Computed values

Q: What does PBE+U give for Pd2MnO4 (I41/amd)?
A: The length of lattice vector a is 6.394 Å and the lattice parameter c is 8.546 Å.

Q: What does GGA-PBE give for ZrVFe (Amm2, no. 38)?
A: The total magnetic moment per atom is 0.0 μB/atom.

Task: estimate the r²SCAN result for BaPbTi2O6 (P4mm, no. 99).
Answer: volume per atom 13 A^3/atom

Task: estimate the GGA-PBEsol result for NaCrO2 (C2/m, no. 12) (under biaxial strain of +1.5% in the (001) plane).
Answer: length of lattice vector a 5.121 Å, b 3.025 Å, lattice parameter c 5.552 Å, calculated density 4.353 g cm⁻³, ⟨d_NN⟩ 2.094 Å and shortest Na–neighbor distance in the first coordination shell 2.341 Å

Q: What does PBE+D3(BJ) give for SeS (P1, no. 1) (P1 configuration, 67% heteroatomic pairs)?
A: The calculated density is 3.932 g cm⁻³, the ⟨d_NN⟩ is 2.208 Å, the b is 6.214 Å and the lattice parameter c is 6.278 Å.
Experimentally, SeS (phase not stated) has a density of 3.1 g/cm³.

Q: What does GGA-PBE give for MnZnO2 (P3m1, no. 156) (+3% biaxial strain in (0001), no Poisson relaxation)?
A: The average DOS within approximately ±0.2 eV of the Fermi level is 0.095 states/eV per atom, the spin polarisation near the Fermi level is 77.84 % and the largest local spin magnetic moment μ_spin is 4.544 μ_B.

Task: estimate the GGA-PBEsol result for Fe3Co2Pt (Cmmm, no. 65).
Answer: total magnetic moment per atom 2.0 μB/atom

Q: What does vdW-DF-cx give for ZrNi4Zn (F-43m, no. 216)?
A: The average DOS within approximately ±0.2 eV of the Fermi level is 0.619 states/eV per atom.

Q: What does r2SCAN+D3(BJ) give for In3GaSe3S (P3m1)?
A: The direction-averaged hole mass m_h (harmonic mean) is 0.237 mₑ.

Task: estimate the optB86b-vdW result for Ag3As (Pmm2, no. 25) (+2% biaxial strain in (001), no Poisson relaxation).
Answer: theoretical E_gap 0.0 eV

Q: What does GFN1-xTB (tight binding) give for W4Se7Te (Cm, no. 8) (under biaxial strain of +1.2% in the (100) plane) (remark: doubtful)?
A: The m_e* is 0.57 mₑ.

Task: estimate the PW91 result for beta-MoGe2 (I4/mmm) (+1% biaxial strain in the (001) plane).
Answer: wavenumber of the lowest-lying optical phonon at the Brillouin zone centre (negative if imaginary) 171.1 cm^-1

Task: estimate the PET-MAD-S 1.6+D3(BJ) (machine-learned potential) result for Mo2S2SeTe (P3m1) (-1% uniaxial strain along [0001]).
Answer: volume per atom 20 A^3/atom

Q: What does PBEsol+U give for MnSiN2 (Pna2_1, no. 33) ((001)-layered antiferromagnetic order) (remark: doubtful: it includes the strain energy of another functional's geometry)?
A: The E − E_FM (FM-initialized reference) is -70.31 meV per Mn atom.

Task: estimate the GGA-PBEsol result for NaLiNb2O6 (R3) (-2.4% uniaxial strain along [0001]).
Answer: volume per atom 11 A^3/atom

Task: estimate the MACE-MPA-0 (machine-learned potential) result for TiMo3Al2C2 (P3m1) (+2% uniaxial strain along [0001]).
Answer: energy relative to the unstrained structure 4.251 meV/atom and uniaxial tensile stress (negative in compression) 5.157 GPa

Task: estimate the rev-vdW-DF2 result for WMoTe4 (P-3m1, no. 164).
Answer: formation energy per atom -0.2 eV/atom

Task: estimate the SevenNet-l3i5 (machine-learned potential) result for Sr2PbHfO6 (Fm-3m, no. 225).
Answer: v_L (polycrystal) 5.494 km s⁻¹, speed of sound (shear waves, polycrystal) 3.014 km s⁻¹ and θ_D from elastic constants 406.5 K

Q: What does PET-OMat-S (machine-learned potential) give for LiAlSn2P4 (I-4, no. 82)?
A: The VRH shear modulus G is 29.85 GPa, the VRH Young's modulus is 75.49 GPa, the elastic constant C11 is 77.78 GPa, the elastic constant C12 is 40.88 GPa, the elastic constant C13 is 39.84 GPa and the elastic constant C33 is 84.34 GPa.

Task: estimate the r²SCAN result for rosiaite (PbSb2O6) (at a pressure of 3 GPa).
Answer: volume per atom 14 A^3/atom
As measured, PbSb2O6 (P-31m) at ambient pressure has a volume of 14.49 Å³/atom (diffraction).

Q: What does HSE06@PBE give for Cd7HgSe8 (P3m1)?
A: The theoretical E_gap is 1.0 eV.

Q: What does PET-OMat-S (machine-learned potential) give for Mg2CdZn3O6 (Pmmm, no. 47) (under biaxial strain of +1.6% in the (001) plane)?
A: The volume per atom is 11 A^3/atom.

Task: estimate the DFT-LDA result for orthorhombic NiGe (Pnma, no. 62).
Answer: longest Ge bond length in the first coordination shell 2.461 Å

Task: estimate the GGA-PBEsol result for double perovskite Ba2CoMoO6 (under biaxial strain of +1% in the (001) plane).
Answer: volume per atom 13 A^3/atom
As measured, unstrained Ba2CoMoO6 (Fm-3m) has a volume of 13.22 Å³/atom (diffraction).